Calculated properties

compound; space group; system; method; remark; result; lab value
InGa3NAs3; Pm, no. 6; biaxial ε_∥ = +1%, (010) plane; HSEsol; -; "density of states within about 0.2 eV of the Fermi level 0.019 states/eV per atom; energy relative to the unstrained cell 2.472 meV/atom; mean in-plane stress, positive in tension 1.937 GPa"; -
Nb5Pd; Cmmm; -2% biaxial strain in the (010) plane; r2SCAN; without LO-TO splitting; highest zone-center phonon 254 cm-1; -
MgInGa4S8; F-43m, no. 216; uniaxial [111] strain of -1%; MVS; -; density of states within about 0.4 eV of the Fermi level 0.174 states/eV per atom; -
LaMoN3; Pmc21; -1.6% uniaxial strain along [010]; PBEsol; without LO-TO splitting; highest zone-center phonon 924 cm-1; -
Hg2Cd4S3Se3; P3m1, no. 156; lattice parameters set to Hg2Zn4S3Se3 values; PBEsol; -; calculated band gap 0.2 eV; -
Hf2RhAu3; P4mm, no. 99; uniaxial [110] strain of +1%; HISS; -; "density of states within about 0.2 eV of the Fermi level 0.323 states/eV per atom; energy relative to the unstrained cell 1.535 meV/atom; uniaxial stress, positive in tension 2.732 GPa"; -
RbH2I; Pmmn, no. 59; -; r2SCAN; -; formation energy -0.9 eV/atom; -
alpha-cristobalite SiO2; -; biaxial ε_∥ = +1%, (110) plane; PBEsol; -; volume 15 Å³/atom; unstrained SiO2 (P41212): volume 14.40 Å³/atom (338 K, diffraction)
Ir3Ga2Al; P4/mmm; +0.75% biaxial strain in the (001) plane; TM; -; volume 14 Å³/atom; -
K2HfCl2Br4; C2/m, no. 12; -; HSE06; -; calculated band gap 4.4 eV; -
CuInSn; R-3m; -; r2SCAN+D3(BJ)-ATM; doubtful; energy relative to the F-43m structure 2.26 meV/atom; -
Zn4Al; C2/m, no. 12; -; r2SCAN; -; density of states within about 0.2 eV of the Fermi level 0.267 states/eV per atom; -
ordered ZnS0.5Se0.5; P3m1, no. 156; -; PBE0; -; calculated band gap 3.3 eV; -
Au2InSn; I-4m2, no. 119; -; LDA; -; volume 20 Å³/atom; -
Au2AgNiIn2; P-4m2, no. 115; -; HSE06; -; lowest optical phonon at the zone centre (negative if imaginary) 56.57 cm⁻¹; -
LaTe2; C2/m; -; r2SCAN; -; "shortest distance from Te to its first shell of neighbours 2.862 Å; longest distance from Te to its first shell of neighbours 3.351 Å"; -